We ran HSE06 on triclinic Sr₁₂Al₁₄O₃₃ (space group P1) and found that its calculated least direct gap is 4.03 eV.
Experimentally, Bi2Te2O5(TeO3)2 (chekhovichite, P21) has a density of 7.005 g/cm³ (from X-ray cell). We ran HSE06 on monoclinic Bi₂Te₂O₅(TeO₃)₂ (space group P2₁/c) and found that its calculated least direct gap is 4.20 eV, its calculated band gap with spin-orbit coupling is 3.74 eV, its density is 6.76 g/cm³ and its energy above competing phases is -4 meV/atom.
We ran HSE06 on monoclinic K₂(NO₂)(NO₃) (space group Cm) and found that its calculated least direct gap is 4.53 eV.
Experimentally, K2NaInAs2 (orthorhombic) has a density of 3.461 g/cm³ (calculated from X-ray cell). We ran HSEsol on K2NaInAs2 (space group Ibam) and found that its calculated least direct gap is 1.35 eV, its density is 3.54 g/cm³ and its energy above competing phases is 6 meV/atom.
When monoclinic PrMoO₄Br (space group C2/m) is calculated with HSE06 (remark: 4f levels left out), the calculated least direct gap is 3.44 eV.
When monoclinic CaLaGa₃O₇ (space group P2₁) is calculated with r2SCAN, the calculated least direct gap is 3.96 eV.
When orthorhombic KGdMo₂O₈ (space group Pbcn) is calculated with HSE06, the calculated least direct gap is 5.06 eV.
When tetragonal MgBeTe₂ (space group I4̄2d) is calculated with HSE06, the calculated least direct gap is 2.87 eV.
When Hg3SeS2 (space group Cc) is calculated with HSE06, the calculated least direct gap is 0.15 eV, the calculated band gap with spin-orbit coupling is 0.11 eV, the density is 7.61 g/cm³ and the energy above competing phases is 3 meV/atom.
We ran HSE06 on La3AlO6 (space group Cmc21) and found that its calculated least direct gap is 5.85 eV.
When CuZn2AlSe4 (space group I-4) is calculated with HSE06, the calculated least direct gap is 2.25 eV and the calculated band gap with spin-orbit coupling is 2.16 eV.
When MgCN2 (space group I-42d) is calculated with HSE06, the calculated least direct gap is 5.74 eV.
When double perovskite Sr₂LaBiO₆ is calculated with HSE06, the calculated least direct gap is 3.93 eV.
When CaZr(SO4)3 (space group R3c) is calculated with HSE06, the calculated least direct gap is 5.93 eV, the calculated band gap with spin-orbit coupling is 5.90 eV, the density is 2.54 g/cm³ and the energy above competing phases is -27 meV/atom.
When orthorhombic CuCdGaS₃ (space group C222₁) is calculated with HSE06, the calculated least direct gap is 1.88 eV.
When triclinic PtSi₃P₂ (space group P1) is calculated with HSE06, the calculated least direct gap is 1.71 eV and the calculated band gap with spin-orbit coupling is 1.00 eV.
When orthorhombic AlSbO₄ (space group Cmmm) is calculated with HSE06, the calculated least direct gap is 3.82 eV and the calculated band gap with spin-orbit coupling is 3.82 eV.
We ran HSE06 on AuSiP (space group R3m) and found that its calculated least direct gap is 1.58 eV.
We ran HSE06 on Ag2Cr3TaS8 (space group R-3m) and found that its calculated least direct gap is 0.67 eV.
We ran HSE06 on orthorhombic Mg₂CdS₃ (space group Fdd2) and found that its calculated least direct gap is 3.63 eV and its calculated band gap with spin-orbit coupling is 3.61 eV.
In the lab, Se0.5Te0.5 (alloy, P3121) shows an optical gap of 0.75 eV (approximate, nominal composition, optical absorption). When triclinic TeSe (space group P1) is calculated with HSE06, the calculated least direct gap is 1.09 eV.
When rhombohedral BaSiF₆ (space group R3̄m) is calculated with r²SCAN+U, the calculated least direct gap is 8.79 eV.
We ran HSE06 on monoclinic Sr₂Hf₃O₈ (space group C2/m) and found that its calculated least direct gap is 6.15 eV, its density is 7.05 g/cm³ and its energy above competing phases is 46 meV/atom.
As measured, BaTa2O6 (hexagonal, P6/mmm) has a density of 7.65 g/cm³ (experimental density). As measured, BaTa2O6 (orthorhombic) has a band gap of 4.1 eV. As measured, BaTa2O6 (tetragonal, P4/mbm) has a band gap of 3.8 eV. When orthorhombic BaTa₂O₆ (space group Pbam) is calculated with HSE06, the calculated least direct gap is 5.11 eV, the calculated band gap with spin-orbit coupling is 4.45 eV, the density is 7.92 g/cm³ and the energy above competing phases is 7 meV/atom.
In experiments on InO(OH) (Pmn21), the optical gap is 3.7 eV (at an unstated temperature, by diffuse reflectance, on a powder). We ran HSE06 on orthorhombic InO(OH) (space group Pmn2₁) and found that its calculated least direct gap is 3.53 eV and its calculated band gap with spin-orbit coupling is 3.53 eV.
When cubic Mg₃CdS₄ (space group P4̄3m) is calculated with HSE06, the calculated least direct gap is 3.79 eV and the calculated band gap with spin-orbit coupling is 3.76 eV.
Experiment gives ZnTi1.5O4 (alloy, spinel, Fd-3m) a density of 4.52 g/cm³ (X-ray density). When Zn2Ti3O8 (space group P63mc) is calculated with HSE06, the calculated least direct gap is 4.20 eV, the density is 4.71 g/cm³ and the energy above competing phases is 48 meV/atom.
We ran HSE06 on rhombohedral ScSbSe₃ (space group R3m) and found that its calculated least direct gap is 1.27 eV and its calculated band gap with spin-orbit coupling is 1.02 eV.
We ran HSE06 on tetragonal BeCdSi₂P₄ (space group I4̄) and found that its calculated least direct gap is 2.07 eV, its calculated band gap with spin-orbit coupling is 2.01 eV, its density is 3.32 g/cm³ and its energy above competing phases is 51 meV/atom.
We ran HSE06+D3 on rhombohedral Bi₃InTe₆ (space group R3m) and found that its calculated least direct gap is 0.76 eV, its calculated band gap with spin-orbit coupling is 0.00 eV, its density is 7.92 g/cm³ and its energy above competing phases is 7 meV/atom.
When orthorhombic Zn₃SeS₂ (space group Imm2) is calculated with HSE06, the calculated least direct gap is 2.92 eV and the calculated band gap with spin-orbit coupling is 2.87 eV.
We ran HSE06 on SiP2O7 (space group P63/m) and found that its calculated least direct gap is 8.19 eV.